crystal; space group; expt.; functional; remark; calculated bandgap [eV]
O6V2Zn; C2; optical gap 2.09 eV (from a Tauc plot for an indirect gap, at an unstated temperature, by diffuse reflectance, on a powder); GGA-PBEsol; doubtful: the cell's symmetry or starting geometry may have kept it from a lower structure; 2.51